Ge₅Si₉ (space group C2) by Tersoff (force field) => volume 21 Å³/atom
ordered GaTe₀.₅Se₀.₅ (space group R3m), under an applied pressure of 1 GPa by PBE+D3(BJ) => volume 26 Å³/atom
ordered Hf₀.₅Zr₀.₂₅Ti₀.₂₅O₂ (space group P4̄2m), uniaxial strain ε = -3% along [110] by DFT-HSE06 => calculated smallest direct gap 5.129 eV
ordered Hf₀.₂₅Zr₀.₇₅O₂ (space group P4̄m2), ε_biax = -1.5% in the (001) plane by DFT-PBE => energy relative to the unstrained cell 9.230 meV/atom, mean in-plane stress, positive in tension -8.407 GPa
lanthanum gallate (space group Pm3̄m) by HSE06@PBE => calculated smallest direct gap 5.327 eV [experimental value: LaGaO3 (orthorhombic perovskite, Pnma): band gap = 4.4 eV]
CrTi₄C₅ (space group R3̄m), (0001) in-plane biaxial strain of -1.5%, no out-of-plane cell relaxation by DFT-PBEsol => density of states within about 0.2 eV of the Fermi level 0.265 states/eV per atom, spin polarisation near the Fermi level 9.17 %, largest spin moment on one atom 0.374 μB
GaIn₂ScO₆ (space group R3) by DFT-PBE => calculated band gap 2.2 eV
ordered HgS₀.₂₅Se₀.₇₅ (space group Pm) by DFT-PBE => volume 30 Å³/atom
AlSc₂N₃ (space group P3̄m1) by DFT-PBEsol => lattice constant a 3.078 Å, lattice constant c 7.485 Å, density 4.296 g/cm³, mean distance to the nearest neighbour 2.155 Å, shortest distance from Sc to its first shell of neighbours 2.206 Å, longest distance from Sc to its first shell of neighbours 2.208 Å
ZnSr₂TeO₆ (space group C2/m), (001) in-plane biaxial strain of +1.5%, no out-of-plane cell relaxation by DFT-PBEsol (remark: doubtful) => hole mass (harmonic mean over directions) 1.820 m_e
ordered MgSn₀.₅Si₀.₅N₂ (space group I4̄), (001) in-plane biaxial strain of +4.5%, no out-of-plane cell relaxation by PBE+D3(BJ) => calculated band gap 1.7 eV
B2 CuTi, P4/mmm symmetry prior to optimization by DFT-PBE => magnetic moment 0.5 μB/atom
FeKCl₃ (space group Pnma), ε_biax = +0.75% in the (010) plane by DFT-PBEsol => calculated band gap 0.0 eV
ordered Hg₀.₅Zn₀.₅Se (space group P3m1) by SevenNet-0 (machine-learned potential) => volume 27 Å³/atom
Sc₂Se₂Te (space group R3m) by DFT (LDA) => elastic constant C44 14.21 GPa
cubic vanadium monoxide by DFT-r2SCAN => volume 9 Å³/atom [experimental value: volume = 8.57 Å³/atom (diffraction)]
SnSeS (space group P1), ε_biax = +1% in the (001) plane by r2SCAN+D3(BJ) => hole mass (harmonic mean over directions) 0.635 m_e
GeSc₂Te₄, 2D slab by DFT-HSE06 => calculated smallest direct gap 1.762 eV
stannous oxide (space group Pmn2₁) by LDA (VWN) => calculated band gap 1.3 eV [experimental value: SnO (P4/nmm): band gap = 0.7 eV (indirect, optical absorption)]
ordered Ga₀.₇₅Al₀.₂₅N (space group Cm), lattice fixed to that of In₃AlN₄ by DFT-PBE => calculated smallest direct gap 0.851 eV [experimental value: Ga0.75Al0.25N (alloy, P63mc): band gap = 3.95 eV (film, 106 nm, 300 K, spectroscopic ellipsometry)]
TaLaSe₄ (space group Cmc2₁), under an applied pressure of 1.5 GPa by DFT-r2SCAN => lattice constant a 5.039 Å, lattice constant b 17.47 Å, lattice constant c 7.029 Å, density 6.824 g/cm³, mean distance to the nearest neighbour 2.586 Å, shortest distance from Ta to its first shell of neighbours 2.403 Å
GeSi3 (space group P-4m2) by GFN1-xTB (tight binding) => volume 23 Å³/atom
Cu₉FeSrP₄ (space group C2/m) by DFT-PBE => formation energy -0.2 eV/atom
Sn₂Sc (space group I4₁/amd) by revPBE => density of states within about 0.4 eV of the Fermi level 0.496 states/eV per atom